Benchmark for TbOsGa3 (Pm-3m)

### Volume
| source | value | notes |
|---|---|---|
| DFT (r2SCAN) | 17.44 Å³/atom | calculated |
| DFT-PBE | 17.87 Å³/atom | calculated |
| measured | 17.54 Å³/atom | diffraction |